DFT results

| compound | space group | case | functional | calculated energy gap [eV] | measured |
|---|---|---|---|---|---|
| InAl2N3 | Imm2 | - | GW (G₀W₀@PBE) | 2.77 | - |
| Cd₂AsBr | - | isolated sheet, parallel-stacked bilayer, Cd on top of Cd | r²SCAN | 0.00 | - |
| Pb4C2SiGe | Pm | 2 + 2 superlattice | PBEsol | 0.00 | - |
| bismuth oxychloride | P4/nmm | - | HSE06@PBE | 3.63 | band gap 3.46 eV (matlockite (PbFCl type), single crystal, indirect) |
| Nb₂TaHfC₄ | P6̄m2 | m/n superlattice, m = 1, n = 1 | LDA | 0.00 | - |
| GaInSeTe | - | isolated sheet | LDA | 0.29 | - |
| InNiCuSb | Pm | m/n superlattice, m = 1, n = 1 | r²SCAN | 0.00 | - |
| Ba₂F₂BrCl | P4mm | m/n superlattice, m = 1, n = 1 | GW (G₀W₀@PBEsol) | 7.49 | - |
| indium monosulfide | - | isolated sheet, parallel-stacked bilayer, S on top of S | LDA (VWN) | 1.33 | - |
| diamond cubic silicon | - | - | GW (G₀W₀@PBE) | 1.08 | band gap 1.12 eV (diamond cubic, 300 K, absorptance spectroscopy with Tauc analysis) |
| Pt2GeSi | Pmc21 | - | vdW-DF-cx | 0.00 | - |
| silver aluminum telluride | P3m1 | - | HSE06 | 0.00 | AgAlTe2 (I-42d): band gap 2.27 eV (300 K, room-temperature measurement quoted from Tell et al.) |